DFT results

InLiNa₂Br₂Cl₄ in P1, #1 (+1.6% strain along [100], no Poisson relaxation) was studied in r²SCAN, where its theoretical bandgap equals 3.91 eV.

IrAlLi₂O₄ in P2/m, #10 (under biaxial strain of -1% in the (100) plane) was studied in r²SCAN+SOC, where its theoretical bandgap equals 1.81 eV.

InTl₄Br₃I₂ in C2/m, #12 was studied in r²SCAN, where its theoretical bandgap equals 2.08 eV.

Within r²SCAN, MgCd4S3Te2 in I-4m2 is found to have a theoretical bandgap of 1.36 eV.

LuScTe in P4/nmm was studied in LDA, where its theoretical bandgap equals 0.00 eV.

VO₂At in Cmcm, #63 (lattice fixed to that of TaO₂At) was studied in HISS, where its theoretical bandgap equals 0.00 eV.

Within HSE06, ilmenite-type SnCaO₃ is found to have a theoretical bandgap of 4.85 eV. As measured, it has a band gap of 4.4 eV (powder, optical absorption).

Cd2La2CuAgP4 in Cm was studied in HSE12, where its theoretical bandgap equals 1.08 eV.

YRb₂H₅ in I4mm, #107 was studied in HISS, where its theoretical bandgap equals 4.51 eV.

Within HSE06, SnGe₃Se₃Te in Pm, #6 (under biaxial strain of -0.8% in the (001) plane) is found to have a theoretical bandgap of 0.85 eV.

CuK₂Br in Cmcm, #63 was studied in PBEsol, where its theoretical bandgap equals 0.00 eV.

Within r²SCAN+rVV10, As2Se3 in P-3m1 (at 1 GPa) is found to have a theoretical bandgap of 0.59 eV. Experimentally, As2Se3 (amorphous) at ambient pressure has an optical gap of 1.76 eV (298 K, Tauc gap).

Within HSE06, zinc-blende GaAs in F-43m is found to have a theoretical bandgap of 1.27 eV. As measured, GaAs (F-43m) has a band gap of 1.43 eV (sphalerite, at Γ).

Within PBEsol, Au₃Cs₃P₂ in R-3m, #166 (+0.75% axial strain in the [11-20] direction) is found to have a theoretical bandgap of 1.13 eV.

Pt₂GeSi in Fm-3m, #225 was studied in HSE06, where its theoretical bandgap equals 0.00 eV.

Within r²SCAN, Pb₂SiS₄ in Ama2, #40 is found to have a theoretical bandgap of 2.12 eV.

Within evGW@r²SCAN, KAgNaIrH6 in F-43m is found to have a theoretical bandgap of 5.07 eV.

Within HSE06, Sn3C5 in P-43m is found to have a theoretical bandgap of 0.00 eV.

NiRbSe₂ in I-4m2, #119 was studied in PBEsol, where its theoretical bandgap equals 0.00 eV.

ZnPtHfMg in F-43m, #216 (under biaxial strain of -1.5% in the (001) plane) was studied in LDA, where its theoretical bandgap equals 0.00 eV.

Within HISS+SOC, In₃SbTe₂ in Immm, #71 is found to have a theoretical bandgap of 0.00 eV.

Within HSE06, Ni₂LuSi₂ in I4/mmm, #139 (-2% axial strain in the [100] direction) is found to have a theoretical bandgap of 0.00 eV.

Within SCAN+rVV10, Mg₂LaSi₂ in I4/mmm, #139 is found to have a theoretical bandgap of 0.00 eV.

Within GW (G0W0@HSE06), Pb₄SrSeS₄ in Imm2, #44 is found to have a theoretical bandgap of 1.54 eV.